crystal & symmetry & method & remark & result & observed \\
\hline
CuCdO$_{2}$Br & Cmcm, no. 63 & r2SCAN+rVV10 & - & volume per atom 16.0 Å3/atom & - \\
LaPd$_{2}$B$_{2}$C & I4/mmm, no. 139 & DFT (r2SCAN) & - & theoretical density 7.93 g/cc; E$_{coh}$ 5.93 eV/atom; N(E$_{F}$) 0.321 per eV per atom & - \\
potassium magnesium silicide (KMg$_{2}$Si$_{2}$) & I4/mmm, no. 139 & DFT-PBE & - & volume per atom 23.6 Å3/atom & - \\
Sr$_{2}$NiO$_{2}$Cl$_{2}$ & I4/mmm, no. 139 & r2SCAN+U & - & net magnetization 0.00 μ_B/atom & - \\
GdMgBC$_{2}$ & C2/m, no. 12 & DFT (r2SCAN) & - & formation energy per atom -0.33 eV/atom & - \\
gadolinium fluoride (GdF$_{3}$) & Pnma, no. 62 & DFT (r2SCAN) & the magnetic order is undecided & maximum magnetic moment on an individual atom 6.89 Bohr magnetons; magnetization 1.62 T; magnetic energy difference ΔE = E$_{other}$ − E$_{FM}$ (lowest-energy other order) 0.0 meV per magnetic atom & saturation moment per atom = 1.75 μB (powder, 2 K, VSM magnetometry) \\
Mg2NbN3 & C2/c & DFT-PBE & - & calculated E$_{g}$ (direct) 0.84 eV & - \\
YOBr & R$\bar{3}$m, no. 166 & rev-vdW-DF2 & - & volume per atom 20.9 Å3/atom & - \\
magnesium manganese fluoride (MgMnF$_{4}$) & Pnc2, no. 30 & r2SCAN+U+rVV10 & - & maximum magnetic moment on an individual atom 4.20 Bohr magnetons; magnetization 0.00 T; magnetic energy difference ΔE = E$_{other}$ − E$_{FM}$ (lowest-energy other order) -9 meV per magnetic atom & - \\
Mn2Pt3 & I4/mmm & DFT-PBE & - & net magnetization 0.00 μ_B/atom & - \\
Tl$_{2}$CdSiSe$_{4}$ & I$\bar{4}$2m, no. 121 & HSEsol & - & calculated band-gap energy 1.14 eV & - \\
Cs-Cd-Tl compound Cs$_{2}$CdTl$_{7}$ & P4$_{2}$/mcm, no. 132 & DFT (r2SCAN) & - & volume per atom 36.2 Å3/atom & - \\
PtTeSe & P$\bar{3}$m1, no. 164 & optB86b-vdW & - & theoretical density 9.74 g/cc; N(E$_{F}$) 0.371 per eV per atom & - \\
CaBePH & P3m1, no. 156 & DFT (r2SCAN) & - & formation energy per atom -0.89 eV/atom & - \\
Pt9Pb & I4/mmm & DFT (r2SCAN) & - & shear modulus G 44 GPa; Young's modulus (Y) 124 GPa & - \\
monoclinic SiAs & C2/m, no. 12 & r2SCAN+rVV10 & - & calculated E$_{g}$ (direct) 1.32 eV & band gap = 1.45 eV (powder, diffuse reflectance) \\